Calculated properties

Zr2Mo3Si4 in P2_1/c, #14, neutral interstitial Ar, relative to the pure elements, supercell of 36 atoms
functional: HSE06 hybrid DFT
remark: doubtful: it includes the strain energy of another functional's geometry
E_f: 10.3 eV

ZnSn4 in Ccce, (001) surface, 9.8 Å film
functional: HSE06 hybrid DFT
work function Φ: 4.3 eV

La2CoSi in R3m, #160, (11-20) slab, film 4.0 angstroms in thickness
functional: DFT (PBEsol)
DOS near EF (about ±0.2 eV): 0.929 states/eV per atom

Ag2Cu2TeO6, (010) film, about 9 Å thick (on the ordered crystal's own axes)
functional: DFT (PBEsol)
remark: not the ground state; doubtful
net spin moment: 0.2 μ_B/atom

MgZn2NiO4 in Cmmm, #65
functional: vdW-DF-cx+U+SOC
remark: doubtful: it includes the strain energy of another functional's geometry
energy of mixing ΔE_mix (reference states: Mg3NiO4 and Zn3NiO4, both in space group Cmmm): -10.10 meV per atom

Mg4Rh3Cu in I4/mmm, #139, (100) slab, film 10.9 angstroms in thickness
functional: r2SCAN+rVV10
remark: doubtful: it includes the strain energy of another functional's geometry
γ_surf: 1.7 J/m^2

Ti6NbBi in Amm2
functional: DFT-LDA
DOS near EF (about ±0.4 eV): 1.301 states/eV per atom

Pb4SnTe5 in I4/mmm, #139, (001) slab, film 16.0 angstroms in thickness
functional: r2SCAN meta-GGA
ionization potential (IP): 4.5 eV

La2Ag3Cu2 in C2/m, #12
functional: r2SCAN+rVV10+SOC
DOS near EF (about ±0.4 eV): 0.595 states/eV per atom

Pt2NiAl4 in R-3m, #166, (10-10) slab, film 3.6 angstroms in thickness
functional: HSE06 hybrid DFT
theoretical electronic band gap: 0.0 eV

Ra2TeH2 in I4/mmm
functional: r2SCAN meta-GGA
volume: 30 Å³/atom

CuGaTe2 in P3m1, (11-20) surface, 8.5 Å film
functional: r2SCAN meta-GGA
average nearest-neighbour interatomic distance: 2.550 Å
film thickness measured between the outermost atomic centers: 7.168 Å
shortest nearest-neighbor distance: 2.491 Å

MgY2Te4 in C2/m, #12
functional: HSE06 hybrid DFT
lattice constant a: 15.78 Å
unit cell dimension b: 4.315 Å
lattice parameter c: 7.547 Å
crystal density: 5.224 g/cm^3
average nearest-neighbour interatomic distance: 2.975 Å
conventional-cell β: 118.1 deg

CuBiSe2 in Pnma, #62, As replacing Se (4-fold site), site fraction 1/16
functional: MACE-MPA-0 (machine-learned potential)
substitution energy E_sub: 0.9 eV

ErHCl in R-3m
functional: rVV10
ΔEf: -1.6 eV atom⁻¹

RbLiTe in P4/nmm, #129, neutral Te monovacancy, relative to the pure elements, supercell of 48 atoms
functional: HSE06 hybrid DFT
E_f: 4.4 eV

K2Al2O3F2 in C2/m, #12
functional: DD-RSH-CAM
theoretical width of the largest electronic gap close to EF: 9.010 eV
theoretical energy gap between occupied and unoccupied states: 9.010 eV

HoAgTe2 in P-421m, (100) surface, 3.5 Å film
functional: WC
maximum local spin moment: 4.046 μB

ZrFe2Sn in Fm-3m, #225
functional: HSE06 hybrid DFT
remark: doubtful: two programs disagree under PBEsol
R(589 nm): 44.12 %
imaginary refractive index (589 nm): 0.209

MgScRhPd in F-43m, #216
functional: DFT (PBEsol)
DOS near EF (about ±0.2 eV): 0.504 states/eV per atom
average electron speed at the Fermi level: 4.080 10⁵ m/s
VRH shear modulus G: 38.68 GPa
aggregate Young's modulus Y (VRH): 105.5 GPa
C11: 153.7 GPa
C12: 116.5 GPa

BeHgZn2S4 in R3m, (11-20) surface, 7.5 Å film
functional: vdW-DF2
remark: doubtful: it includes the strain energy of another functional's geometry
γ_surf: 0.2 J/m^2

ZrSnS2Se2 in C2/m, #12, 2D form, 3 ML
functional: HSE06+D3
average nearest-neighbour interatomic distance: 2.601 Å
distance between the outermost atomic planes: 15.72 Å
average spacing between neighboring layers: 6.260 Å

CdGa2SiAs4 in I-42m, #121
functional: vdW-DF-cx
volume: 24 Å³/atom

Ba3BiAsS8 in P3m1, #156
functional: PBEsol+D3(BJ)
ΔEf: -1.1 eV atom⁻¹

Sr3AlO in Pm-3m, #221, neutral Al monovacancy, 40 atoms per supercell
functional: DFT (PBEsol)
DOS near EF (about ±0.4 eV): 0.588 states/eV per atom

YCuPb in P6_3mc, #186, (10-10) slab, film 7.9 angstroms in thickness
functional: r2SCAN meta-GGA
work function Φ: 4.4 eV

BeZn3S4 in P-43m, #215
functional: DFT (PBEsol)
effective mass of electrons: 0.23 mₑ

alpha-MoO3 in Pnma, #62
functional: r2SCAN+rVV10
theoretical width of the largest electronic gap close to EF: 2.245 eV
theoretical energy gap between occupied and unoccupied states: 2.245 eV
observed: band gap = 3.2 eV (orthorhombic alpha-MoO3)

Rh7Pt in Fm-3m, Ag substituting for Pt, 1 in 4
functional: HSE06 hybrid DFT
substitution energy E_sub: 1.4 eV

α′-Ga2S3 in Cc, #9
functional: PET-OMat-S+D3(BJ) (machine-learned potential)
ΔEf: -0.8 eV atom⁻¹
observed: formation enthalpy = -122.8 kcal/mol (298 K)

Hf2TaS5Te in Cm, #8, 2D form, 2 ML
functional: MS-PBEl
theoretical electronic band gap: 0.0 eV

CaCu4In in F-43m, #216
functional: DFT-LDA
DOS near EF (about ±0.4 eV): 0.422 states/eV per atom